Simulation summary

Task: estimate the LDA result for rhombohedral cadmium manganese sulfide (Cd4MnS5) (#160).
Answer: magnetization M 0.50 μB per atom

Task: estimate the GFN1-xTB (tight binding) result for hexagonal niobium tungsten sulfide (NbWS4) (#187) ((0001)-plane biaxial strain: +1.6%, cell clamped out of plane).
Answer: DOS within ~0.2 eV of EF 0.774 states/eV per atom, ΔE vs. the undeformed cell 5.413 meV/atom and average in-plane normal stress (+ tensile, − compressive) 2.935 GPa

Q: What does PBE+D3(BJ) give for trigonal hafnium(IV) sulfide (#164) (using the HfSe2 cell parameters) (remark: without LO-TO splitting)?
A: The highest optical phonon frequency at Γ is 309 cm^-1.
Experimentally, unstrained HfS2 (1T, P-3m1) has a highest zone-centre phonon of 337.4 cm⁻¹ (single crystal, 300 K, Raman scattering).

Task: estimate the PBE+U result for orthorhombic gadolinium gallium arsenide (Gd5Ga2As) (#38).
Answer: maximum site-projected spin moment 7.070 μ_B

Q: What does PBE give for orthorhombic hafnium zirconium niobium oxide (Hf2ZrNbO8) (#25) (ε_biax = -1% in the (001) plane)?
A: The length of lattice vector a is 3.555 Å, the cell parameter along the b axis is 3.556 Å, the c lattice constant is 10.46 Å, the ρ is 8.406 g/cm^3, the avg. NN distance rNN is 2.051 Å and the minimum first-shell coordination distance d_min of O is 2.032 Å.

Task: estimate the PBEsol result for rhombohedral KS3Cl (#160) (remark: without LO-TO splitting).
Answer: highest optical phonon frequency at Γ 528 cm^-1

Q: What does MACE-MPA-0 (machine-learned potential) give for tetragonal hafnium tantalum niobium carbide (Hf2Ta3Nb2C7) (#107)?
A: The frequency of the lowest Γ-point optical mode (negative values denote imaginary frequencies) is 70.03 cm^-1.

Q: What does WC give for orthorhombic GeSb2SeTe3 (#44) (remark: doubtful: it includes the strain energy of another functional's geometry)?
A: The ΔEf is -0.03 eV per atom.

Q: What does PBE give for AuAlO2 (R-3m)?
A: The volume is 11.5 Å3/atom.

Task: estimate the PBEsol result for orthorhombic ordered Si0.5Sn0.5 (#69) (ε_biax = -1.2% in the (010) plane) (remark: without LO-TO splitting).
Answer: highest optical phonon frequency at Γ 433 cm^-1

Q: What does HSE06 give for monoclinic indium(II) sulfide (#12) (ε_biax = +1% in the (010) plane)?
A: The computed VBM–CBM gap is 1.34 eV.
Experiment gives unstrained InS (orthorhombic, Pnnm) a band gap of 2.11 eV (single crystal, 10 K, optical absorption).

Task: estimate the RPBE+D3 result for monoclinic magnesium indium oxide (Mg2In2O5) (#12) (remark: doubtful: it includes the strain energy of another functional's geometry).
Answer: ΔEf -1.95 eV per atom